Crystal & Space group & experimental value & Functional & K$_{0}$ [GPa] \\
\hline
IrAsSe & No. 29 & - & r2SCAN meta-GGA & 166 \\
Mn3AlC & Pm-3m & - & r2SCAN meta-GGA & 118 \\
K2NiMo2O8 & Cmce & - & r2SCAN+U & 42 \\
CaLa$_{3}$Mg$_{4}$ & No. 47 & - & r2SCAN meta-GGA & 32 \\
MgNi$_{2}$O$_{4}$ & No. 88 & - & r2SCAN+U & 177 \\
As2O3 & C2 & As2O3 (P21/c): bulk modulus 21 GPa (synchrotron powder diffraction in helium to 30 GPa) & r2SCAN+rVV10 & 19 \\
La$_{2}$ScSi$_{2}$ & No. 127 & - & r2SCAN meta-GGA & 71 \\
TiGeO$_{4}$ & No. 65 & - & r2SCAN meta-GGA & 241 \\
ordered Ba$_{0.75}$Ca$_{0.25}$S & No. 65 & - & r2SCAN+rVV10 & 49 \\
Sc$_{2}$MgNb & No. 65 & - & r2SCAN meta-GGA & 65 \\
Dy-124 (Cu₄DyBa₂O₈) & - & - & r2SCAN meta-GGA & 119 \\
MnFe4Ga & P-1 & - & r2SCAN meta-GGA & 135 \\